[GFN1-xTB (tight binding)] 14H-silicon carbide, +1.5% biaxial strain in the (10-10) plane: calculated smallest direct gap = 2.837 eV [observed: unstrained SiC (3C, F-43m): smallest direct gap 6.0 eV (298 K)]
[DFT-PBEsol] rhombohedral yttrium orthoaluminate (R-3c, No. 167): calculated smallest direct gap = 5.082 eV
[hybrid DFT (HSE06)] calcium iodide, free-standing 2D crystal: calculated smallest direct gap = 5.684 eV
[DFT (LDA)] tetragonal Ca2AlTaO6 (P4/mmm, No. 123), on the lattice of Pb2AlTaO6: calculated smallest direct gap = 2.283 eV
[revPBE] hexagonal titanium dioxide (P6222, No. 180), -4.5% biaxial strain in the (11-20) plane: calculated smallest direct gap = 3.717 eV [observed: unstrained TiO2 (anatase, I41/amd): smallest direct gap 3.98 eV (experiment quoted from earlier work)]
[HSE06@PBE] tetragonal Cd4CCl4 (I4/mmm, No. 139): calculated smallest direct gap = 1.819 eV
[WC] zincblende gallium arsenide, -2% uniaxial strain along [001]: calculated smallest direct gap = 0.313 eV [observed: unstrained GaAs (F-43m): band gap 1.42 eV (300 K, bulk)]
[GW (G0W0 from PBE)] cubic Pb2ZrHfO6 (Fm-3m, No. 225): calculated smallest direct gap = 2.496 eV
[GW (G0W0 from PBE)] tetragonal CdHgS2 (P-4m2, No. 115): calculated smallest direct gap = 0.725 eV
[HSE06@PBE] hexagonal KNaBeF4 (P63, No. 173): calculated smallest direct gap = 8.540 eV
[PBE+U] BeZnS2 (R3m), +1% biaxial strain in the (0001) plane: calculated smallest direct gap = 3.181 eV
[HSEsol] hexagonal Ge3Sn3N8 (P-6, No. 174), at 10 GPa: calculated smallest direct gap = 2.126 eV
[DFT-PBE] orthorhombic SnGe3Si2N8 (Imm2, No. 44): calculated smallest direct gap = 2.213 eV
[DFT-PBEsol] Al4PAs3 (Amm2), -2.4% biaxial strain in the (001) plane: calculated smallest direct gap = 1.319 eV
[DFT-PBE] orthorhombic Cs2Sn2Br3I3 (Cmmm, No. 65), -0.5% uniaxial strain along [100] (remark: doubtful: the gap is so narrow that the bands may be crossed or inverted): calculated smallest direct gap = 0.091 eV [observed: unstrained Cs2Sn2Br3I3 (alloy, Pm-3m): band gap 1.56 eV (diffuse reflectance)]
[HSE06@PBE] CdS (P63mc): calculated smallest direct gap = 2.020 eV [observed: CdS (cubic, F-43m): band gap 2.41 eV]